Calculated properties

We ran PBE on Ge4 Ni3 Pd1 in Pm and found that its average volume per atom is 14.6 Å³/atom.
When Co2 Ni2 Ru1 Si10 in R-3m is calculated with PBE, the density of electronic states g(E) within roughly 0.4 eV on either side of the Fermi level is 0.272 states/eV per atom.
When Hf1 S4 Zr1 in R-3m (pressure: 6 GPa) is calculated with SevenNet-l3i5 (machine-learned potential), the average volume per atom is 17.7 Å³/atom.
When Cu1 W3 in Cmmm (pressure: 4.5 GPa) is calculated with PET-OMat-S (machine-learned potential), the average volume per atom is 15.0 Å³/atom.
We ran GW (G0W0@PBEsol) on wurtzite GaP in P63mc and found that its calculated smallest direct gap is 1.994 eV. As measured, GaP (P63mc) has a band gap of 2.19 eV (nanostructure, film, 10 K, photoluminescence excitation).
We ran PBE on Al1 Ga2 O6 Sc1 in Cm and found that its theoretical density is 4.540 g cm⁻³, its mean nearest-neighbour (NN) spacing is 1.892 Å, its lattice constant a is 12.35 Å, its unit-cell parameter b is 3.099 Å, its unit cell dimension c is 6.093 Å and its angle β between the conventional lattice vectors a and c is 105.3 deg.
We ran PBEsol on Br1 In3 O4 in P4/mmm (pressure: 16 GPa) (remark: doubtful) and found that its density of electronic states g(E) within roughly 0.2 eV on either side of the Fermi level is 0.273 states/eV per atom.
When In2 P1 Sb1 in P-4m2 is calculated with MACE-MPA-0+D3(BJ) (machine-learned potential), the bulk elastic modulus is 54 GPa.
We ran PBEsol0 on Ge3 Si5 in Amm2 (+3% biaxial strain parallel to (001)) and found that its calculated VBM–CBM gap is 1.18 eV.
We ran WC on Nd1 Rb1 Te2 in R-3m and found that its density of electronic states g(E) within roughly 0.2 eV on either side of the Fermi level is 3.996 states/eV per atom, its average electron speed at the Fermi level is 0.263 10⁵ m/s, its spin polarization ratio near the Fermi energy is 100 % and its largest local spin magnetic moment μ_spin is 3.207 μB.
We ran LDA on Ac1 N1 in P6_3mc (-0.75% biaxial strain parallel to (0001)) and found that its calculated VBM–CBM gap is 0.00 eV.
When Cu1 In2 O4 in Fd-3m is calculated with PBEsol, the formation energy is -1.23 eV per atom.
We ran PBEsol on anatase-type SnO2 (-3% uniaxial deformation along [110]) and found that its average volume per atom is 13.7 Å³/atom. When unstrained SnO2 (P42/mnm) is measured, the volume is 11.97 Å³/atom (diffraction).
We ran SevenNet-0 (machine-learned potential) on CuAlO2 in P3m1 and found that its lowest zone-centre optic mode frequency (negative when imaginary) is 39.47 cm⁻¹.
When Co1 Cu1 Zr2 in Pm (+0.75% uniaxial deformation along [001]) is calculated with r2SCAN, the density of electronic states g(E) within roughly 0.2 eV on either side of the Fermi level is 0.787 states/eV per atom and the average electron speed at the Fermi level is 2.506 10⁵ m/s.
When rock-salt GeSe in Fm-3m is calculated with PBEsol, the theoretical density is 5.851 g cm⁻³, the mean nearest-neighbour (NN) spacing is 2.781 Å, the lattice constant a is 5.562 Å and the mean distance d_avg of the 6 nearest atoms from the Se site is 2.781 Å. Measurements on it find a = 5.73 Å (high-temperature cubic B1). Measurements on GeSe (orthorhombic, Pnma) find a density of 5.56 g/cm³.
When NaFeAsO4 in R-3 is calculated with PBE+U, the average volume per atom is 14.5 Å³/atom.
We ran r2SCAN on KCdSb in P4/nmm and found that its average volume per atom is 32.2 Å³/atom.
When In1 N1 in P-6m2 is calculated with PBEsol, the density of electronic states g(E) within roughly 0.2 eV on either side of the Fermi level is 0.166 states/eV per atom, the average electron speed at the Fermi level is 4.086 10⁵ m/s and the E − EWZ is 540.9 meV/atom.
We ran MACE-MPA-0 (machine-learned potential) on hcp Mg in P63/mmc (+2.25% uniaxial strain along [11-20]) (remark: without LO-TO splitting) and found that its maximum zone-center phonon frequency (no LO-TO splitting) is 223 cm⁻¹. In the lab, unstrained Mg (hcp, P63/mmc) shows a highest zone-centre phonon of 7.23 THz, or 241 cm⁻¹ (290 K, Γ3+ mode, from force-constant fit to measured phonon data).
We ran PBEsol on Hg5Se2Te3 in R3m (+2% biaxial strain in the (001) plane) and found that its average volume per atom is 33.9 Å³/atom.
We ran PBE on Ge in R-3 (pressure: 8 GPa) and found that its average volume per atom is 19.5 Å³/atom. Experiment gives Ge (Fd-3m) at ambient pressure a volume of 22.64 Å³/atom (298 K, diffraction).
We ran PET-OMat-S (machine-learned potential) on Au1 Mn2 Si1 in P4/mmm and found that its second-order elastic constant C44 is 70.88 GPa and its highest Γ-point phonon frequency of the simulation cell is 340.1 cm⁻¹.
When Al1 Ga1 N2 in Cm (+1% biaxial strain parallel to (100)) is calculated with PBEsol, the largest N–ligand distance in the first coordination shell is 1.968 Å and the out-of-plane strain normal to (100) is -0.739 %.
When zinc-blende NbN is calculated with PBEsol, the density of electronic states g(E) within roughly 0.2 eV on either side of the Fermi level is 0.679 states/eV per atom, the average electron speed at the Fermi level is 3.736 10⁵ m/s and the E − EWZ is 45.90 meV/atom.
We ran r2SCAN on Pt1 Si1 in P6_3/mmc (pressure: 12 GPa) and found that its density of electronic states g(E) within roughly 0.2 eV on either side of the Fermi level is 0.298 states/eV per atom, its average electron speed at the Fermi level is 10.12 10⁵ m/s and its enthalpy with the Pnma phase taken as zero is 152.7 meV/atom.
We ran PET-OMat-S (machine-learned potential) on Ta5VC6 in P-3m1 (+3% uniaxial strain along [11-20], other dimensions held) and found that its E(ε) − E(0) is 15.30 meV/atom and its uniaxial stress (+ tensile, − compressive) is 14.43 GPa.
When Ba1 Hf2 O6 Sr1 in P4/mmm is calculated with PBEsol (remark: doubtful), the reciprocal of the direction-averaged inverse hole effective mass is 1.179 m_0.
When TiTaW in Imma (-2.4% uniaxial strain along [001]) is calculated with EAM (force field), the E(ε) − E(0) is 5.116 meV/atom and the uniaxial stress (+ tensile, − compressive) is -3.697 GPa.
We ran SevenNet-l3i5 (machine-learned potential) on SnSi5C4Ge2 in Cm (+1.5% biaxial strain in the (010) plane) and found that its E(ε) − E(0) is 4.765 meV/atom and its mean in-plane stress (negative in compression) is 3.458 GPa.
When ferroselite (FeSe2) (-1% biaxial strain parallel to (010)) is calculated with PBE, the largest Se–ligand distance in the first coordination shell is 2.575 Å and the out-of-plane strain normal to (010) is 0.307 %.
When Hf1 O8 Zr3 in Cmmm is calculated with r2SCAN, the calculated VBM–CBM gap is 3.89 eV.